Simulation summary

Crystal, Symmetry, Theory, Atomic volume [Å³ per atom], experimental value
Li2Ba2ZrSe3S2, C2/m, BEEF-vdW, 25.8, -
NiAs-type MgTe, P63/mmc, r2SCAN+rVV10, 26.0, MgTe (P63mc): volume 33.00 Å³/atom (diffraction)